| crystal | space group | system | observed | method | remark | result |
|---|---|---|---|---|---|---|
| AlCuN | P4/nmm | at 12 GPa | - | hybrid DFT (HSE06) | - | lowest optical phonon at the zone centre (negative if imaginary) 111.6 cm⁻¹ |
| Cd2Fe3Si | R-3m | +2.4% biaxial strain in the (0001) plane, other dimensions held | - | mBEEF | - | magnetic moment 1.26 μB per atom |
| B2CSe | I-42d | on the lattice of B2CS | - | GW (G0W0@HSE06) | - | calculated smallest direct gap 1.788 eV |
| SnHgS2 | R-3m | - | - | MACE-MPA-0 (machine-learned potential) | - | formation energy -0.26 eV per atom |
| Zr2PdSi2 | C2/m, No. 12 | - | - | HSE12 | - | volume 16.8 Å³ per atom |
| Cd2Hg2Se2STe | Pm | - | - | vdW-DF2 | - | formation energy -0.29 eV per atom |
| LiAg2NbSeS3 | Cm | - | - | vdW-DF3-opt1 | - | volume 26.4 Å³ per atom |
| BaMgTe2 | Cmcm | - | - | DFT-LDA | - | electron effective mass 0.36 electron masses |
| CdSiN2 | I-42d | +2.4% biaxial strain in the (001) plane, other dimensions held | - | SOGGA | without LO-TO splitting | highest zone-center phonon 856 cm⁻¹ |
| ZnSiN2 | R-3m, No. 166 | - | - | DFT (PBEsol) | - | formation energy -0.52 eV per atom |
| Bi4O7 | P-1, No. 2 | (100) in-plane biaxial strain of +3%, no out-of-plane cell relaxation | - | DFT (PBEsol) | - | energy relative to the unstrained cell 16.85 meV/atom; mean in-plane stress, positive in tension 5.211 GPa |
| InGaY2N4 | R3m | +2.4% uniaxial strain along [11-20] | - | DFT (r2SCAN) | doubtful | static dielectric constant 13.6 |
| Zr2VMn | R-3m, No. 166 | - | - | HSEsol | doubtful: the run may have ended in a false, metastable or unconverged electronic or spin state | volume 17.0 Å³ per atom |
| TiRhNi2 | P4/mmm, No. 123 | - | - | r2SCAN+rVV10 | - | volume 12.2 Å³ per atom |
| MoP | Cmcm | - | MoP (P-6m2): volume 14.35 Å³/atom (diffraction) | hybrid DFT (HSE06) | - | volume 13.7 Å³ per atom |
| Cu4SnGeS6 | Cm, No. 8 | ε_biax = +3% in the (100) plane | - | N12 | - | lowest optical phonon at the zone centre (negative if imaginary) 55.60 cm⁻¹ |
| Cd4SnS5 | I4/mmm, No. 139 | under 1 GPa | - | SCAN | - | density of states within about 0.2 eV of the Fermi level 0.085 states/eV per atom |
| Mg5ZnS2Se2Te2 | P1, No. 1 | - | - | r2SCANh | - | calculated band gap 2.78 eV |
| Mg4Zn2S4TeSe | Cm, No. 8 | - | - | PET-OMAD-S+D3(BJ) (machine-learned potential) | - | volume 22.7 Å³ per atom |
| Pb4GeS3Se2 | I4mm, No. 107 | - | - | vdW-DF3-opt1 | - | formation energy -0.54 eV per atom |
| Sc3N2 | R-3m, No. 166 | - | - | AM05 | - | calculated band gap 0.00 eV |
| pyrite-type SiN2 | - | ε_biax = +2.4% in the (001) plane | - | DFT (r2SCAN) | - | calculated smallest direct gap 6.090 eV |
| Sc6Ga2C | Fm-3m, No. 225 | - | - | BLYP | doubtful: the average over energy may be far from the value at the Fermi level itself, and can even change the other way | density of states within about 0.2 eV of the Fermi level 0.809 states/eV per atom |
| ordered Sr0.75Ca0.25S | Pm-3m, No. 221 | - | - | hybrid DFT (HSE06) | - | volume 26.5 Å³ per atom |
| Ca2CoO3 | P-3m1, No. 164 | - | - | PET-OMat-S (machine-learned potential) | - | lowest optical phonon at the zone centre (negative if imaginary) 132.2 cm⁻¹ |
| CoPS | Pmn21, No. 31 | uniaxial [100] strain of +2% | - | PET-OMat-S (machine-learned potential) | without LO-TO splitting | highest zone-center phonon 442 cm⁻¹ |
| SnSi6C | Pm | -2.25% biaxial strain in the (100) plane | - | r2SCAN+rVV10 | - | energy relative to the unstrained cell 14.54 meV/atom; mean in-plane stress, positive in tension -5.837 GPa |
| RbAuH2I4 | I222, No. 23 | - | - | DFT (r2SCAN) | - | hole mass (harmonic mean over directions) 1.170 m_e |
| HgZn3S2Te2 | R3m | - | - | DFT (r2SCAN) | - | lattice constant a 4.133 Å; lattice constant c 41.19 Å; density 5.854 g/cm³; mean distance to the nearest neighbour 2.466 Å |
| CaLaSe2 | P4/mmm, No. 123 | - | - | DFT (PBEsol) | - | lowest optical phonon at the zone centre (negative if imaginary) 79.43 cm⁻¹; resistivity from phonons at 300 K (in the basal plane) 15.74 μΩ cm; resistivity from phonons at 300 K (along c) 16.88 μΩ cm; electron-phonon coupling constant λ 0.208; electrons' mean free path at 300 K 12.71 nm |
| Ti2WSi6 | C222 | - | - | SCAN+rVV10 | - | volume 13.6 Å³ per atom |
| NiZrO3 | R-3, No. 148 | ε_biax = +1.5% in the (10-10) plane | - | DFT (r2SCAN) | - | lowest optical phonon at the zone centre (negative if imaginary) 163.6 cm⁻¹ |